Calculated properties

tetragonal strontium carbide (space group I4/mmm) | r2SCAN+D4 | average volume per atom 18.9 Å3/atom; vs experimental value: volume 19.09 Å³/atom (diffraction)
alpha-alane (aluminum hydride), on the r2SCAN structure | diffusion Monte Carlo | E_coh 2.73 eV/atom; vs experimental value: cohesive energy 2.67 eV per atom
AsCNb₂ MAX phase (space group P6₃/mmc) | r²SCAN | average volume per atom 14.4 Å3/atom
CdCsDySe₃ (space group Cmcm) | r2SCAN+rVV10 | average volume per atom 30.9 Å3/atom; vs experimental value: volume 31.00 Å³/atom (153 K, diffraction)
NaBH4 (space group P42/nmc) | HSE06+D3 (remark: in the model cell's axes, which needn't be the real crystal's) | stiffness matrix element C11 50.5 GPa | stiffness matrix element C12 9.4 GPa | stiffness matrix element C13 11.8 GPa | stiffness matrix element C33 54.6 GPa | stiffness matrix element C44 10.2 GPa | stiffness matrix element C66 11.6 GPa
cobalt disulfide (CoS₂) (space group Pa-3) | r²SCAN | unit-cell edge length a 5.528 Å; vs experimental value: a = 5.535 Å
D024 Pd₃Zr | r2SCAN+D4 | unit-cell edge length a 5.630 Å | lattice parameter c 9.261 Å; vs experimental value: a = 5.61 Å (hP16)
β-NaFeO2-type zinc germanium nitride, on the r2SCAN structure | B3LYP | calculated band gap E_g 3.64 eV; vs experimental value: band gap 3.2 eV
HgIn2Te4 (space group I-42m), on the r2SCAN+rVV10 structure | r2SCAN+rVV10 with independent particles and HSE06's gap (remark: at long wavelengths) | refractive index n 3.10 | refractive index anisotropy (Δn) 0.0239
copper nitride (Cu₃N) (space group Pm-3m) | AM05 | formation energy 0.32 eV/atom; vs experimental value: formation enthalpy 17.78 kcal/mol (298 K)
CdCsTe₃Tm (space group Cmcm) | revPBE | formation energy -1.09 eV/atom
magnetite (iron(II,III) oxide) | optB88-vdW | unit-cell edge length a 8.358 Å; vs experimental value: a = 8.394 Å (spinel)